Calculated properties

monoclinic Y5Mo2S12 (C2/m) by GGA-PBEsol (remark: doubtful: a missing or small moment may come from starting with too little spin, or none) => N(E) within ~0.4 eV of E_F 0.319 states/eV per atom
trigonal Fe2Si3 (P-3m1), neutral silicon monovacancy (11-fold site), supercell of 30 atoms by GGA-PBEsol => N(E) within ~0.4 eV of E_F 0.730 states/eV per atom
tetragonal pentamolybdenum trisilicide, germanium replacing silicon (next to 8 Mo and 2 Si), on 1 of 18 sublattice sites by r2SCAN-L => N(E) within ~0.4 eV of E_F 0.660 states/eV per atom
monoclinic Sr2IrGa2 (C2/m), neutral strontium monovacancy (next to 5 Ga and 3 Ir), supercell of 30 atoms by mBEEF => N(E) within ~0.4 eV of E_F 0.652 states/eV per atom
hexagonal Ti2Sn (P6_3/mmc), calcium replacing tin, on 1 of 12 sublattice sites by SOGGA11 (remark: doubtful: the average over energy may be far from the value at the Fermi level itself, and can even change the other way) => N(E) within ~0.4 eV of E_F 1.035 states/eV per atom
orthorhombic W3Ta3Al2 (Pmm2) by r2SCAN+SOC => N(E) within ~0.4 eV of E_F 0.789 states/eV per atom
tetragonal Sc2Rh5P2 (P4/mmm), neutral phosphorus on the rhodium site (14-fold site), supercell of 36 atoms by HSE06 hybrid DFT => N(E) within ~0.4 eV of E_F 0.303 states/eV per atom
monoclinic UFe4Al8 (C2/m) by r2SCAN meta-GGA => N(E) within ~0.4 eV of E_F 0.608 states/eV per atom, spin polarization near E_F -12.33 %, maximum site-projected spin moment 1.940 μB; vs measured: UFe4Al8 (I4/mmm): ordered moment = 1.08 μB (for Fe, the antiferromagnetic component of a canted Fe moment, at 4.2 K, by neutron diffraction, on a single crystal)
tetragonal Sr2Zn4GeSi3 (P-4m2), neutral oxygen at an interstitial site, supercell of 30 atoms by HSE06 hybrid DFT => N(E) within ~0.4 eV of E_F 0.145 states/eV per atom
4Hb-TaS2 (P63/mmc), Zn substituting for Ta (site 2 of 2), 1 in 12 by rVV10 => N(E) within ~0.4 eV of E_F 0.496 states/eV per atom
rhombohedral Cr2TiTa2C5 (R3m), vanadium replacing titanium, on 1 of 4 sublattice sites by GGA-PBEsol (remark: not the ground state; doubtful: the cells may differ in a second way, such as a distortion that only some of them made, so their differences needn't come from the stated change) => N(E) within ~0.4 eV of E_F 0.501 states/eV per atom, spin polarization near E_F 29.81 %, maximum site-projected spin moment 1.346 μB
tetragonal V2Ru (I4/mmm) by r2SCAN+rVV10 => N(E) within ~0.4 eV of E_F 0.742 states/eV per atom
NiPt (C2/m), neutral Pt vacancy (next to 8 Ni and 4 Pt), 32-atom cell by HSE06 hybrid DFT (remark: doubtful: the run may have ended in a false, metastable or unconverged electronic or spin state) => N(E) within ~0.4 eV of E_F 0.346 states/eV per atom, spin polarization near E_F -23.18 %, net spin magnetization integrated over the cell 20.04 μB, maximum site-projected spin moment 1.380 μB
orthorhombic CaAg2 (Imma), zirconium replacing calcium, on 1 of 8 sublattice sites by DFT-LDA => N(E) within ~0.4 eV of E_F 0.540 states/eV per atom
rhombohedral In4AlAs3Sb2 (R3m), bismuth replacing antimony (next to 4 In), on 1 of 8 sublattice sites by GGA-PBEsol => N(E) within ~0.4 eV of E_F 0.069 states/eV per atom
tetragonal Sr8AsP5 (I-4), neutral phosphorus monovacancy (site 2 of 2), supercell of 28 atoms by MGGAC => N(E) within ~0.4 eV of E_F 0.498 states/eV per atom
cubic Ti4SnTe8 (F-43m) by r2SCAN meta-GGA => N(E) within ~0.4 eV of E_F 0.546 states/eV per atom, spin polarization near E_F 79.70 %, maximum site-projected spin moment 0.866 μB
Mg5AuZn2 (I4/mcm), Hg substituting for Au, 25% Hg by r2SCAN+SOC => N(E) within ~0.4 eV of E_F 0.307 states/eV per atom
hexagonal MgAu2Ga (P6_3/mmc) by HSE06 hybrid DFT => N(E) within ~0.4 eV of E_F 0.185 states/eV per atom
TaNbMo2 (P4/mmm), W substituting for Ta, 1 in 8 by HISS => N(E) within ~0.4 eV of E_F 0.571 states/eV per atom
Sn8Si7C (P1), neutral Sn-on-Si antisite (site 7 of 7), 32-atom cell by HSE06 hybrid DFT => N(E) within ~0.4 eV of E_F 0.096 states/eV per atom
rhombohedral GdIn (R-3m) by AM05+U => N(E) within ~0.4 eV of E_F 0.658 states/eV per atom, spin polarization near E_F 11.72 %, maximum site-projected spin moment 6.960 μB
YNi2GeP (I4mm) by DFT-LDA => N(E) within ~0.4 eV of E_F 0.517 states/eV per atom
In2GaAs2Sb (P-3m1), Si substituting for Ga, 1 in 4 by r2SCAN+rVV10 => N(E) within ~0.4 eV of E_F 0.427 states/eV per atom